Calculated properties

According to HSE06+D3(BJ), I substituting for Te in HfTaSe3Te (P3m1) (1 in 4) has a density of electronic states g(E) within roughly 0.4 eV on either side of the Fermi level of 0.260 states/eV per atom.
At the DFT (PBEsol) level, Ag incorporated on the Cu sublattice in NpCu₂Ge₂ (I4/mmm, No. 139) (sublattice concentration 1/10) shows a density of electronic states g(E) within roughly 0.4 eV on either side of the Fermi level of 1.441 states/eV per atom, a near-EF spin polarization of 82.09 %, a net spin magnetisation per cell of 19.53 μ_B and a largest single-site spin moment (m_max) of 3.553 μ_B.
At the DFT (PBEsol) level, Ru substituting for Fe (site 2 of 2) in 6H-BaFeO3 (P63/mmc) (1 in 6) (remark: doubtful) shows a density of electronic states g(E) within roughly 0.4 eV on either side of the Fermi level of 0.321 states/eV per atom, a near-EF spin polarization of -40.63 %, a net spin magnetisation per cell of 14.14 μ_B and a largest single-site spin moment (m_max) of 3.455 μ_B.
According to vdW-DF, Sn incorporated on the In sublattice in ordered LaAg₂In₀.₅Ga₁.₅ (P4̄m2, No. 115) (sublattice concentration 1/4) has a density of electronic states g(E) within roughly 0.4 eV on either side of the Fermi level of 0.608 states/eV per atom.
According to MN12-SX, a neutral Ga vacancy in CaYPd₄Ga₂ (P6̄m2, No. 187) (32-atom simulation cell) has a density of electronic states g(E) within roughly 0.4 eV on either side of the Fermi level of 0.372 states/eV per atom.
At the DFT (PBEsol) level, a neutral Hf vacancy (3-fold site) in Hf₃SnN₂ (P6₃/mmc, No. 194) (36-atom simulation cell) shows a density of electronic states g(E) within roughly 0.4 eV on either side of the Fermi level of 0.358 states/eV per atom.
According to DFT (PBEsol), pyrolusite (MnO₂) has a density of electronic states g(E) within roughly 0.4 eV on either side of the Fermi level of 0.274 states/eV per atom and a largest single-site spin moment (m_max) of 2.135 μ_B. When MnO2 (P42/mnm) is measured, the ordered moment is 2.34 μB (for Mn).
At the rev-vdW-DF2 level, Ba substituting for Sr in SrCa7 (Fm-3m) (1 in 4) shows a density of electronic states g(E) within roughly 0.4 eV on either side of the Fermi level of 1.269 states/eV per atom.